Compound, Space group, Functional, Remark, Calculated bandgap [eV], expt.
Rb3DyV2O8, P-3m1, HSE, 4f levels left out, 4.98, -
WC-type TaN, -, r²SCAN, -, 0.00, "TaN (ε, hexagonal B35): band gap = 0 eV (a metal, no gap)"
Fe5Sn7, I4mm, r²SCAN, -, 0.00, -
ordered LiTa0.75Nb0.25O3, "R3, rhombohedral", r²SCAN, -, 4.15, "LiTa0.75Nb0.25O3 (alloy, R3c): band gap = 4.18 eV (diffuse reflectance)"
ABW-type CsFeSiO4, -, HSE, -, 4.64, -
Ag2CdGeTe2S2, "C2, monoclinic", r²SCAN, -, 0.54, -
SiAsSe, "Pnna, orthorhombic", HSE06+D3, -, 2.61, -
Ni2PdS4, "Imma, orthorhombic", r2SCAN+rVV10, -, 0.00, -
Zr3SiO8, "I-42m, tetragonal", DD-r2SCANH with spin-orbit coupling, -, 6.49, -
ZnAlPS, "Pmn21, orthorhombic", HSE, -, 2.96, -
Tb2MgSe4, "Fd-3m, cubic", HSE, 4f levels left out, 2.07, -
IrF4, "Fdd2, orthorhombic", HSE, -, 1.81, -
Pb3(AsO4)2, "P21/c, monoclinic", HSE, -, 4.71, -
Zn2TaN3, "Cmc21, orthorhombic", HSE, -, 3.52, "Zn2TaN3 (alloy, P63mc): band gap = 2.4 eV (film, UV-Vis absorption)"
Zr3C2S, "P63/mmc, hexagonal", r²SCAN, -, 0.00, -
Fe9Ti7O24, "P1, triclinic", r2SCAN+U+rVV10, -, 1.00, -
MgB2O4, "C2/c, monoclinic", r²SCAN, -, 7.66, -
cubic Li2S, -, HSE, -, 4.33, -
CoPd2Te2, Ibam, r2SCAN+rVV10, -, 0.00, -
stannite Cu2HgGeTe4, -, HSE, -, 0.37, -
monoclinic Ba2TiO4, -, DD-r2SCANH with spin-orbit coupling, -, 7.01, -
SbTe2Se6, P-31m, r2SCAN+rVV10, -, 0.00, -
Al3BN4, "Cm, monoclinic", DD-RSH-CAM, -, 6.05, -
ordered Ge0.25Si0.75O2, "Immm, orthorhombic", HSE, -, 6.05, -
Pt7Cu5, Pmm2, r²SCAN, -, 0.00, -
ZnGa2GeN4, "I-42m, tetragonal", evGW0, -, 3.42, "ZnGa2GeN4 (alloy, P63mc): band gap = 3.02 eV"
CaSnAs, "P4/nmm, tetragonal", r2SCAN+rVV10, -, 0.00, -
ScAsTe, "Pnma, orthorhombic", r2SCAN+rVV10, -, 0.29, -
LaRhGa4Ge2, "R-3m, rhombohedral", r²SCAN, -, 0.00, -
W2Sb2O9, Pbcn, r2SCANh, -, 3.10, -
cochromite (CoCr2O4), -, r2SCANh, -, 3.15, "band gap = 2.5 eV (single crystal, 10 K, optical conductivity onset from reflectivity)"
BaMg3GeN4, Cm, HSE, -, 2.72, -